LaNi2As2 (I4/mmm) | DFT-PBEsol | net magnetization 0.00 μ_B/atom
LaAgTc2O6 (Pmma) | DFT (r2SCAN) | net magnetization 0.00 μ_B/atom
ordered Rb0.5Na0.5InTe2 (I-4) | r2SCAN+rVV10 | heat of formation -0.75 eV per atom
UNCl3 (Cmcm) | r2SCAN+rVV10 | bulk modulus K 37 GPa
NbSiSb (P4/nmm) | the RPA on formation and cohesion (on PBEsol's orbitals) | RPA energy of formation ΔE_f -0.50 eV per atom
lanthanum oxycarbonate (C2) | r2SCAN+rVV10 | net magnetization 0.00 μ_B/atom
LiMnPtSi (F-43m) | DFT (r2SCAN) | cell volume per atom 13.5 Å3/atom
CoV2O6 (C2) | r2SCAN+U | net magnetization 0.00 μ_B/atom [experiment: CoV2O6 (P-1): saturation moment per atom = 0.3222 μB (powder, in a saturating field, 2 K, magnetisation isotherm)]